Calculated properties

Calculations on AgCuO₂ (space group C2/m, monoclinic) with DFT (PBEsol) yield a net moment of 0.00 μB/atom.
With r2SCAN meta-GGA, we obtain for Cs₃F₆Tl (space group Fm3̄m, cubic) (remark: without LO-TO splitting) a top optical phonon of 478 cm-1.
Calculations on Sn2SiSF6 (space group P1) with r2SCAN+rVV10 with independent particles and HSE06's gap, at long wavelengths yield a long-wave birefringence by independent particles of 0.271 and a long-wave refractive index by independent particles of 1.93.
With r2SCAN+rVV10, we obtain for Bi₂BrF₇ (space group Cm, monoclinic) a volume of 15.3 Å³/atom.
With r2SCAN meta-GGA, we obtain for CaCuN (space group Pnma, orthorhombic) a net moment of 0.00 μB/atom.
With a learned potential, which relaxed it where DFT didn't, we obtain for B₂NbRh₂ (space group P3₁21, trigonal) a volume, as a learned potential alone relaxes it of 11.63 Å³ per atom, a formation energy, as a learned potential alone relaxes it of -0.304 eV per atom and an energy above rivals, as a learned potential alone relaxes it of 289 meV per atom.
With r2SCAN+rVV10, we obtain for BaCd₂Ge₂Li₂ (space group R3̄m, rhombohedral) a density of 5.52 g/cm³, an energy above competing phases of 27 meV/atom, a cohesive energy of 2.74 eV/atom and a states at Fermi level of 0.13 per eV per atom.
Calculations on cubic perovskite Cl₃CsEu with r2SCAN+rVV10 yield a largest atomic moment of 6.84 μB, a magnetisation of 0.47 T and a lead of parallel spins over the best other order of 1 meV per magnetic atom.
Calculations on O₄TiZn₂ (space group Imma, orthorhombic) with HSE06 hybrid DFT yield an energy of formation of -2.23 eV/atom. Experiment gives O4TiZn2 (alloy, Fd-3m) a formation enthalpy of -1652 kJ/mol (298.15 K, critical compilation of thermochemical measurements).
Calculations on Cu₃Ta₄ (space group P6/mmm, hexagonal) (spin-unpolarized) with r2SCAN meta-GGA yield a volume of 15.1 Å³/atom.
With r2SCAN+rVV10, we obtain for F₂HfK₂S₂ (space group Pbam, orthorhombic) a density of 3.96 g/cm³, an energy above competing phases of 48 meV/atom and a cohesive energy of 4.96 eV/atom.
With r2SCAN meta-GGA, we obtain for LiS₂Y (space group R3̄m, rhombohedral) a density of 3.25 g/cm³, an energy above competing phases of -46 meV/atom and a cohesive energy of 5.02 eV/atom.
Calculations on Ca₂H₇K₈Rb₃ (space group I4/mmm, tetragonal) with r2SCAN meta-GGA yield a density of 1.32 g/cm³, an energy above competing phases of 32 meV/atom, a cohesive energy of 1.74 eV/atom and a states at Fermi level of 0.32 per eV per atom.
With HSE06 hybrid DFT, we obtain for Lu₂S₄Zn (space group Fd3̄m, cubic) a net moment of 0.00 μB/atom.
Calculations on O₂SnTh₂ (space group I4/mmm, tetragonal) with r2SCAN meta-GGA yield an energy of formation of -2.76 eV/atom.
Calculations on Cl₆LiTl₂Y (space group R3̄, rhombohedral) with r2SCAN+rVV10 yield a volume of 26.1 Å³/atom.